Computed values

MACE-MPA-0 (machine-learned potential) run on GaCuSe2 (space group P63/mmc, hexagonal), +1.5% isotropic strain within the (0001) plane finished: elastic strain energy = 2.748 meV per atom, mean in-plane stress σ∥ (positive = tensile) = 1.215 GPa
r2SCAN meta-GGA run on MoW2NbS8 (space group P3m1, trigonal) (remark: doubtful) finished: D(E) averaged from about 0.4 eV below to about 0.4 eV above EF = 0.181 states/eV per atom
PBE+D3(BJ) run on trigonal SbI3, P = 4 GPa finished: dilatation ΔV/V = -15.51 %
DFT (PBE) run on Sn4S2SeTe (space group C2/m), +0.5% biaxial strain in the (100) plane finished: V/N = 28.0 Å3/atom
PBEsol+D3(BJ) run on Al (remark: doubtful) finished: ⟨vF⟩ = 14.21 10⁵ m/s
rigid-ion Morse (force field) run on SnGe2SiO8 (space group P2/m) (remark: without LO-TO splitting) finished: highest Γ-point phonon frequency = 957 cm^-1
HSE06 hybrid DFT run on CuPb2TeO6 (space group I4/m, tetragonal), +1% isotropic strain within the (001) plane finished: largest atomic spin magnetic moment = 0.776 μB
HSEsol run on CdZn4O5 (space group I-4m2) finished: computed Eg^dir = 1.764 eV
r2SCAN+D4 run on LiF (space group Fm-3m) finished: V/N = 7.8 Å3/atom; vs experiment: volume 8.17 Å³/atom (diffraction)
LAK run on In4O4TeSe (space group Cmmm, orthorhombic) (remark: doubtful: it includes the strain energy of another functional's geometry) finished: formation energy per atom = -1.18 eV/atom
PET-OMat-S (machine-learned potential) run on RhCu (space group Pm-3m) finished: formation energy per atom = 0.16 eV/atom
PET-OMAD-S (machine-learned potential) run on CdTi2Si (space group I4/mmm, tetragonal) finished: formation energy per atom = -0.32 eV/atom
DFT (PBEsol) run on PbZr3O4F6 (space group Fm-3m) (remark: without LO-TO splitting) finished: highest Γ-point phonon frequency = 652 cm^-1
DFT (PBE) run on BiSn (space group I-4m2, tetragonal), +1.2% isotropic strain within the (100) plane finished: computed band-gap energy = 0.00 eV
PET-OMat-S (machine-learned potential) run on Zr3Si3N8 (space group Pm) finished: min. optical phonon freq. at Γ (imag. as negative) = -86.61 cm^-1
DFT (PBE) run on Sc2YN3 (space group C2/m, monoclinic), ordered C2/m structure with 50% unlike-atom pairs finished: unit-cell edge length a = 17.06 Å, b-axis lattice constant = 3.286 Å, unit cell dimension c = 5.706 Å, volumetric mass density = 4.865 g/cm3, mean nearest-neighbor separation = 2.273 Å, conventional unit cell angle β = 109.5 degrees
DFT (PBEsol) run on B20 RuGe (space group P213), -3% uniaxial strain along [110] finished: elastic strain energy = 10.38 meV per atom, uniaxial stress (+ tensile, − compressive) = -7.679 GPa
HSE06@PBE run on ordered GaP0.25As0.75 (space group I-42m, tetragonal), -3% isotropic strain within the (001) plane finished: computed Eg^dir = 1.385 eV; vs experiment: GaP0.25As0.75 (alloy, F-43m): band gap 1.72 eV (film, photoluminescence)
DFT (PBEsol) run on SrCsBr3 (space group Pnma, orthorhombic), under uniaxial strain of -0.75% in the [010] direction finished: elastic strain energy = 0.234 meV per atom, uniaxial stress (+ tensile, − compressive) = -0.202 GPa
DFT (PBEsol) run on delta′-NbN (space group P63/mmc, hexagonal) (remark: without LO-TO splitting) finished: highest Γ-point phonon frequency = 567 cm^-1
DFT (PBEsol) run on ordered Ga0.75Al0.25As (space group Pmm2, orthorhombic), under uniaxial strain of +3% in the [100] direction finished: computed band-gap energy = 0.53 eV; vs experiment: Ga0.75Al0.25As (alloy, F-43m): band gap 1.81 eV (film, 300 K, direct, reflectivity)
DFT-LDA run on RuCaO3 (space group I4/mcm, tetragonal) finished: D(E) averaged from about 0.2 eV below to about 0.2 eV above EF = 0.845 states/eV per atom, spin polarization P close to the Fermi level = -17.18 %, largest atomic spin magnetic moment = 0.601 μB
PBE0 run on InScTe3 (space group P3m1, trigonal) finished: computed band-gap energy = 1.51 eV
optB88-vdW run on PdTe2, freestanding sheet (remark: without LO-TO splitting) finished: highest Γ-point phonon frequency = 208 cm^-1